Compound & Symmetry & Case & Theory & Result & experiment \\
\hline
C3Ta2V & I4/mmm & (001) in-plane biaxial strain of +0.75% & PET-OMat-S (machine-learned potential) & volume 10.8 Å³/atom & - \\
ordered W0.5Mo0.5Te2 & P-6m2 & (0001) in-plane biaxial strain of +4.5% & rev-vdW-DF2 & strain normal to the (0001) plane -2.207 % & - \\
ordered Hg0.5Zn0.5S0.5Se0.5 & P3m1 & (0001) in-plane biaxial strain of -1.5% & SevenNet-0 (machine-learned potential) & volume 24.8 Å³/atom & - \\
rock-salt carborundum & - & - & PET-MAD-S 1.6 (machine-learned potential) & energy relative to the R3m structure 796.5 meV/atom & - \\
wurtzite ZnS & P63mc & started as wurtzite & PBEsol & volume 19.2 Å³/atom & volume 19.81 Å³/atom (diffraction) \\
α-quartz germanium(IV) oxide & P3_221 & - & PBEsol & elastic constant C33 101.9 GPa; elastic constant C44 30.80 GPa; Poisson's ratio (Hill average) 0.234; longitudinal speed of sound in a polycrystal 4.050 km/s; transverse speed of sound in a polycrystal 2.385 km/s; elastic Debye temperature 329.4 K & C33 118.8 GPa (single crystal, Brillouin scattering), C44 38.6 GPa (single crystal, Brillouin scattering), longitudinal speed of sound 4.1 km/s (α-quartz, polycrystal), transverse speed of sound 2.55 km/s (α-quartz, polycrystal); GeO2 (amorphous): Poisson's ratio 0.192; GeO2 (rutile, P42/mnm): Debye temperature 773.3 K (293 K, from elastic constants, Hill average of single-crystal elastic constants, ultrasonic pulse) \\
YTaO4 & Cmmm & - & SevenNet-l3i5 (machine-learned potential) & volume 13.7 Å³/atom & YTaO4 (P2/c): volume 12.25 Å³/atom (diffraction) \\
YScO3 & P63/mmc & +3% biaxial strain in the (0001) plane & HSE06 & theoretical smallest direct gap 4.854 eV & - \\